Computed values

Y4ScS4 in I4/m
functional: PBEsol
D(E) averaged from about 0.4 eV below to about 0.4 eV above EF: 0.544 states/eV per atom

CoPtAl2 in P2_1
functional: PET-OMat-S (machine-learned potential)
enthalpy of formation: -0.7 eV per atom

ThSb in Pm-3m, (110) facet, 16.2-Å-thick slab
functional: PBEsol
D(E) averaged from about 0.2 eV below to about 0.2 eV above EF: 0.976 states/eV per atom

TlCl in Fm-3m, (001) facet, 12.7-Å-thick slab
functional: evGW0@r2SCAN
theoretical smallest valence-to-conduction band gap at the same k-point: 5.415 eV
experiment: bulk TlCl (CsCl structure, Pm-3m): smallest direct gap 3.41 eV (4.2 K, X6+ to X6-)

HfSn3S3Se5 in P3m1, S-site Cl (site 3 of 3), sublattice concentration 1/9
functional: HSE06+D3(BJ)
remark: doubtful: it includes the strain energy of another functional's geometry
substitutional energy: 0.1 eV

SrLa2S2F4 in I4/mmm, Bi substituting for S, 1 in 8
functional: r2SCAN+D3(BJ)
theoretical E_gap (HOMO-LUMO): 0.515 eV

Fe in R-3m
functional: BEEF-vdW
V/N: 10 A^3/atom
experiment: Fe (Im-3m): volume 11.78 Å³/atom (diffraction)

GaAl2As3 in P3m1, (11-20) facet, 8.0-Å-thick slab
functional: PBEsol
ionization potential (IP): 5.3 eV

RbI3 in Pnma, (010) facet, 13.1-Å-thick slab
functional: mBEEF
E_vac − E_CBM: 4.0 eV

Pb2CdSnTe4 in P4mm, Te-site P (next to 1 Cd, 1 Pb and 4 Sn), sublattice concentration 1/16
functional: r2SCAN
cell length a: 4.505 angstrom
c lattice constant: 12.66 angstrom
⟨dNN⟩ (dopant site, 6-fold coordination): 2.906 angstrom
volume change per atom: -1.542 %

ZnSnSb2 in I-42d, Sn-site Nb, sublattice concentration 1/8
functional: PBEsol+DMFT
max. long-lived d moment (PM state): 1.112 Bohr magnetons
maximum short-time (τ = 0) d-shell moment: 1.988 Bohr magnetons

Ga2Se2Te in I4_1md, Se-site Br, sublattice concentration 1/16
functional: r2SCAN
remark: doubtful
substitutional energy: 1.4 eV

Ag2MnAlS4 in I-4, neutral vacant Ag site (site 1 of 2), supercell size: 32 atoms
functional: HSE06
spin polarization P close to the Fermi level: 97.29 %
total magnetic moment per cell: 15 Bohr magnetons
highest spin magnetic moment among all atomic sites: 4.248 Bohr magnetons

Y3Ni6Al2 in Im-3m, Hf substituting for Y, 1 in 12
functional: PBEsol
substitutional energy: 0.0 eV

HgP2 in P6_3/mmc, (11-20) facet, 4.9-Å-thick slab
functional: r2SCAN
remark: doubtful: it includes the strain energy of another functional's geometry
surface formation energy: 0.4 J/m²

CsMnAs in P4/nmm, neutral Mn-on-As antisite, 24-atom cell
functional: r2SCAN
spin polarization P close to the Fermi level: -4.80 %
total magnetic moment per cell: 5.972 Bohr magnetons
highest spin magnetic moment among all atomic sites: 4.467 Bohr magnetons

Ta3Cr, (110) film, about 9 Å thick, with Mo for the outermost Cr
functional: PBEsol
D(E) averaged from about 0.2 eV below to about 0.2 eV above EF: 0.953 states/eV per atom

PdNiGa in P4/nmm, Pd-site Zn, sublattice concentration 1/8
functional: HSE06
remark: doubtful
substitutional energy: 0.7 eV

VPd5As in P4/mmm, neutral vacant As site, vs. pure elements, 28 atoms/cell
functional: r2SCAN
formation enthalpy: 2.1 eV

LuScNi2Ga4 in Amm2
functional: r2SCAN+rVV10
D(E) averaged from about 0.4 eV below to about 0.4 eV above EF: 0.373 states/eV per atom

MgZn2S2Se in P3m1, neutral Mg vacancy (next to 4 S), 48-atom cell
functional: LDA
remark: doubtful: the moment doesn't fit the electron count, so bands are partly filled on this k-mesh
theoretical largest energy gap near the Fermi level: 1.793 eV
theoretical E_gap (HOMO-LUMO): 0.000 eV

SrCuGaN in P4/nmm
functional: r2SCAN+SOC
remark: doubtful: it includes the strain energy of another functional's geometry
enthalpy of formation: -0.5 eV per atom

MgRuAs in P4/nmm, neutral vacant Ru site, vs. pure elements, 24 atoms/cell
functional: PET-OMat-S (machine-learned potential)
formation enthalpy: 0.7 eV

YZr2Ni9 in P4/mmm, neutral Y vacancy, 48-atom cell
functional: HLE17
total magnetic moment per cell: 0.001 Bohr magnetons
highest spin magnetic moment among all atomic sites: 0.000 Bohr magnetons